Computed values

Crystal; Space group; Case; Method; Remark; Result; experimental value
Tb4Si3O12; I-43d, No. 220; -; r2SCAN; -; formation energy -3.50 eV per atom; -
Sc2MgTe2I4; C2/m, No. 12; -; HSE06; -; calculated band gap 1.96 eV; -
lithium carbide LiC8; R3m, No. 160; -; r²SCAN+rVV10; -; formation energy 0.00 eV per atom; -
PdSeO4; C2/c, No. 15; -; r²SCAN+rVV10 with independent particles and HSE06's gap, at long wavelengths; -; "long-wave birefringence by independent particles 0.230; long-wave refractive index by independent particles 1.99"; -
Cd2InAsTe; R3m; -; r²SCANh; -; calculated band gap 0.68 eV; -
Yb-Rh-In compound YbRhIn4; Pmma, No. 51; -; r2SCAN; -; "density 8.99 g/cm³; energy above competing phases 26 meV/atom; cohesive energy 3.37 eV/atom; states at Fermi level 0.40 per eV per atom"; -
Ba-Au-Tl compound BaAuTl3; I4mm, No. 107; -; r2SCAN; -; "density 10.36 g/cm³; energy above competing phases 4 meV/atom; cohesive energy 2.75 eV/atom; states at Fermi level 0.52 per eV per atom"; -
perovskite CaCsF3; -; -; r2SCAN; -; "electronic permittivity 2.27; lowest optical vibration at Γ 95 cm⁻¹; highest vibration at Γ, with the longitudinal shift 454 cm⁻¹"; -
cubic Zr2C; Fd-3m; -; r2SCAN; -; formation energy -0.74 eV per atom; -
NbMoO6H; P2_1, No. 4; -; r2SCAN; -; "density 4.70 g/cm³; energy above competing phases 55 meV/atom; cohesive energy 5.66 eV/atom"; -
WSr3O4F4; P-43m, No. 215; -; HSE06; -; calculated band gap 6.93 eV; -
rhombohedral perovskite CeBaO3; -; -; DD-r²SCANH with spin-orbit coupling; -; excess of the least direct gap over the band gap by DD-r2SCANH 0.00 eV; -
Sr-Pd-Al compound SrPd2Al2; I4/mmm, No. 139; -; PBEsol; -; volume 19.7 Å³ per atom; -
TlBH4; Cmcm, No. 63; -; HSE06; -; calculated band gap 4.22 eV; -
barium lead iodide Ba2PbI6; Immm, No. 71; -; r²SCAN+rVV10; -; "density 5.15 g/cm³; energy above competing phases 69 meV/atom; cohesive energy 3.38 eV/atom"; -
HoN3O9; P2_1/c, No. 14; -; r²SCAN+D4; 4f moments left out; net magnetic moment 0.00 μB per atom; -
cesium hafnium telluride Cs2HfTe3; Cmcm, No. 63; -; r²SCAN+rVV10; -; calculated band gap 2.06 eV; -
lead indium sulfide PbIn2S4; Fd-3m, No. 227; -; r²SCAN+rVV10; -; "density-of-states mass of the electrons 0.99 mₑ; electron mass in the lightest direction 0.48 mₑ; electron mass in the heaviest direction 0.48 mₑ; electrons' distance to the next band at their edge 0.00 eV; density-of-states mass of the holes 5.40 mₑ; hole mass in the lightest direction 0.76 mₑ"; -
sodium lanthanum tantalum oxide NaLa2TaO6; P2_1/c, No. 14; -; PBEsol; -; net magnetic moment 0.00 μB per atom; -
C15 Pd2Ca; Fd-3m, No. 227; -; anisotropic Eliashberg theory in PBEsol; -; superconducting temperature by anisotropic Eliashberg theory 0.0 K; -
AuAgH2S2; P2/c, No. 13; -; r²SCAN+D4; -; net magnetic moment 0.00 μB per atom; -
NaRh2H2; I4/mmm; -; r2SCAN; -; "density 7.25 g/cm³; cohesive energy 3.31 eV/atom; states at Fermi level 0.394 per eV per atom"; -
cesium mercury bromide Cs2HgBr4; Pnma, No. 62; -; r²SCAN+rVV10; -; volume 39.2 Å³ per atom; volume = 40.61 Å³/atom (295 K, diffraction)
Ge4TeSe3; P3m1; -; r²SCAN+D4; -; "holes' least distance to the next band, among the states near their edge 0.37 eV; hole mass in the lightest direction 0.52 mₑ; hole mass in the heaviest direction 0.93 mₑ; holes' distance to the next band at their edge 0.90 eV; mean hole mass within the layers 0.52 mₑ"; -
strontium lead molybdenum oxide Sr2PbMoO6; C2/m, No. 12; -; HSE06; -; calculated least direct gap 2.12 eV; -
yttrium iridium beryllium silicide YIr2BeSi; I4mm, No. 107; -; PBEsol; -; "density 11.03 g/cm³; states at Fermi level 0.44 per eV per atom"; -
RbLi2Re3O12; P213; no spin; r2SCAN; -; formation energy -1.98 eV per atom; -
Sr-Sn-Bi compound Sr2Sn3Bi3; R-3m, No. 166; -; r2SCAN; -; "width of the hyperbolic range of photon energy 0.00 eV; chroma C* 3; lightness L* 91; redness a* 0.00; yellowness b* 3; least plasma energy over polarisations 5.50 eV"; -
technetium ruthenium silicide TcRuSi2; Fm-3m, No. 225; -; PBE; -; volume 12.8 Å³ per atom; -
thulium nickel indium germanide Tm4Ni2InGe4; C2/m, No. 12; -; PBEsol; -; energy to lift an f electron into the empty bands, in the Hubbard-I limit 4.8 eV; -
Zr4GeP3; Pm-3m, No. 221; -; r2SCAN; -; "share of sunlight that a flat surface absorbs 47 %; plasmonic quality −ε1/ε2 at 800 nm 0.00; reflectance at 800 nm 47 %; transmittance of daylight through a film 10 nm thick 33 %; contrast of the reflectance between polarisations at 800 nm 0 points"; -
tungsten palladium phosphide WPdP8; P2/c, No. 13; -; r2SCAN; -; net magnetic moment 0.00 μB per atom; -